DFT results

PBE+D3(BJ) predicts that 2H-tin disulfide (P-3m1) has a V/N of 23 A^3/atom. revPBE predicts that tetragonal AlSnS<sub>2</sub>F (P4/mmm) has a V/N of 18 A^3/atom. DFT (PBEsol) gives monoclinic TiHf<sub>2</sub>N<sub>3</sub> (C2/m) (-3% uniaxial deformation along [001]) a maximum first-shell bond length around titanium of 2.283 angstrom and a strain averaged over the two transverse directions of 0.808 %. DFT (r2SCAN) gives orthorhombic Ti<sub>2</sub>LaKO<sub>6</sub> (Pmm2) (remark: doubtful) a m<sub>h</sub>* (harmonic average over directions) of 1.377 m_e. DFT (PBEsol) predicts that tetragonal barium yttrium tantalate (Ba<sub>2</sub>YTaO<sub>6</sub>) (P4/mmm) (-1% uniaxial deformation along [110]) has a conduction-band effective mass of 0.61 m_e. WC gives hexagonal Au<sub>2</sub>Th (P6/mmm) (pressure: 6 GPa) an electronic density of states near the Fermi level (within about 0.2 eV) of 0.596 states/eV per atom and an average Fermi velocity of 4.993 10⁵ m/s. DFT (PBEsol) predicts that orthorhombic NbZr<sub>4</sub>N<sub>5</sub> (Immm) has a density of 7.602 g/cc, an average nearest-neighbor distance of 2.247 angstrom, an a of 3.191 angstrom, a cell length b of 4.526 angstrom, a c lattice constant of 15.97 angstrom and a ⟨d<sub>NN</sub>⟩ (Zr site, 6-fold coordination) of 2.263 angstrom. DFT (PBE) predicts that hexagonal Co<sub>12</sub>Cd<sub>2</sub>Si<sub>7</sub> (P-6) has a formation enthalpy of -0.3 eV atom⁻¹. PBE+U gives monoclinic VMn<sub>5</sub>Ni<sub>2</sub>O<sub>12</sub> (C2/m) an a of 10.11 angstrom, a cell length b of 7.967 angstrom, a c lattice constant of 7.043 angstrom and a cell angle beta (conventional cell) of 133.5 °. MACE-MPA-0 (machine-learned potential) gives hexagonal In<sub>2</sub>ZnSiO<sub>6</sub> (P-6m2) (remark: doubtful: it includes the strain energy of another functional's geometry) a formation enthalpy of -1.8 eV atom⁻¹. WC gives B4 magnesium oxide a conduction-band effective mass of 0.34 m_e. CHGNet 0.3.0 (machine-learned potential) predicts that an isolated sheet of WSSe (+1.5% in-plane biaxial strain) has an energy relative to the unstrained structure of 5.367 meV per atom and an average in-plane stress (tensile positive) of 1.848 N/m. DFT (PBE) gives an isolated sheet of molybdenum disulfide (MoS<sub>2</sub>) a conduction-band effective mass of 0.46 m_e. DFT (PBEsol) predicts that orthorhombic AlGa<sub>2</sub>As<sub>3</sub> (Imm2) (remark: without LO-TO splitting) has a highest phonon wavenumber at q = 0 (without LO–TO splitting) of 356 cm-1. PBE+D3(BJ) predicts that hexagonal ReMoS<sub>4</sub> (P-6m2) has an electronic density of states near the Fermi level (within about 0.2 eV) of 0.578 states/eV per atom. As measured, GeBi4Te7 (layered, alternating Bi2Te3 quintuple and GeBi2Te4 septuple layers, PbBi4Te7 type, P-3m1) at ambient pressure has a band gap of 0.17 eV (single crystal, 23 K, ARPES). LDA (VWN) predicts that trigonal GeBi<sub>4</sub>Te<sub>7</sub> (P-3m1) (pressure: 4 GPa) has a calculated smallest direct gap of 0.276 eV. DFT (PBEsol) gives tetragonal CoMn (P4/mmm) (fixed MnPd cell) a magnetization M of 0.6 μ_B/atom. rVV10 predicts that monoclinic Hg<sub>6</sub>Sn<sub>2</sub>Se<sub>5</sub>Te<sub>3</sub> (Pm) has a ⟨d<sub>NN</sub>⟩ (Hg site, 3-fold coordination) of 2.964 angstrom. EAM (force field) predicts that orthorhombic PdNi<sub>2</sub>Co (Cmmm) has a bulk modulus B of 161 GPa. In experiments on ScMnO3 (hexagonal, LuMnO3 type, P63cm), the density is 4.48 g/cm³ (X-ray). DFT (PBEsol) gives ScMnO3 (P63/mmc) an a of 3.337 angstrom, a c lattice constant of 11.32 angstrom, a density of 4.500 g/cc and an average nearest-neighbor distance of 1.950 angstrom. PET-OMat-S (machine-learned potential) gives orthorhombic Zr<sub>2</sub>O<sub>3</sub>S (Pmm2) (-1% isotropic strain within the (001) plane) an energy relative to the unstrained structure of 2.097 meV per atom and a mean in-plane stress (negative in compression) of -1.971 GPa. DFT (r2SCAN) gives Rh2O3(II)-type indium oxide (+1.5% isotropic strain within the (001) plane) (remark: doubtful) a m<sub>h</sub>* (harmonic average over directions) of 2.813 m_e. DFT (r2SCAN) gives an isolated sheet of tantalum ditelluride (TaTe<sub>2</sub>) an electronic density of states near the Fermi level (within about 0.2 eV) of 0.690 states/eV per atom and an average two-dimensional elastic modulus E<sub>2D</sub> of 60.19 N/m. Experimentally, ZnSrF4 (I41/a) has a volume of 14.42 Å³/atom (diffraction). DFT (PBEsol) predicts that tetragonal ZnSrF<sub>4</sub> (P4/mmm) has a V/N of 13 A^3/atom. PET-OMat-S (machine-learned potential) predicts that tetragonal Zr<sub>2</sub>NbO<sub>6</sub> (I4/mmm) has a V/N of 11 A^3/atom. DFT (PBEsol) gives trigonal Ga<sub>2</sub>InYO<sub>6</sub> (P-3m1) a conduction-band effective mass of 0.29 m_e. RPBE predicts that alpha-germanium telluride (R3m) (pressure: 6 GPa) has a lowest Γ-point phonon frequency excluding acoustic modes (imaginary reported as negative) of 76.77 cm-1. DFT (PBEsol) predicts that orthorhombic ZrTiSrBaO<sub>6</sub> (Pmmm) has a V/N of 13 A^3/atom. DFT (LDA) gives Heusler InNi<sub>2</sub>Mg (Fm-3m) a total DOS at the Fermi energy of 0.533 states/eV per atom and an average Fermi velocity of 6.368 10⁵ m/s. PET-OMat-S+D3(BJ) (machine-learned potential) gives antifluorite copper(I) sulfide a polycrystalline shear modulus in the Voigt-Reuss-Hill approximation of 26.83 GPa, a VRH Young's modulus of 75.24 GPa, a second-order elastic constant C<sub>11</sub> of 153.0 GPa, a second-order elastic constant C<sub>12</sub> of 115.5 GPa, a second-order elastic constant C<sub>44</sub> of 34.12 GPa and a Hill-averaged Poisson ratio of 0.402. mBJ predicts that rhombohedral lithium bismuthate (LiBiO<sub>3</sub>) (R-3c) has a conduction-band effective mass of 0.74 m_e. DFT (PBE) gives monoclinic Zn<sub>2</sub>GeSiN<sub>4</sub> (Pc) (+1% isotropic strain within the (100) plane) a m<sub>h</sub>* (harmonic average over directions) of 0.706 m_e, an energy relative to the unstrained structure of 2.381 meV per atom and a mean in-plane stress (negative in compression) of 3.872 GPa.